| Formula | Space group | Functional | Result | observed |
|---|---|---|---|---|
| TlCrMo2O8 (thallium chromium molybdenum oxide) | Pnma | hybrid DFT (HSE06) | calculated minimum direct band gap 4.25 eV; calculated electronic band gap Eg with SOC included 4.24 eV | - |
| tetragonal Pb2CsCl5 | - | hybrid DFT (HSE06) | calculated minimum direct band gap 4.95 eV; calculated electronic band gap Eg with SOC included 4.04 eV; calculated direct band gap with SOC 4.23 eV | optical gap 4.27 eV (from a direct Tauc plot, at an unstated temperature, by optical absorption, on a thin single-crystal plate) |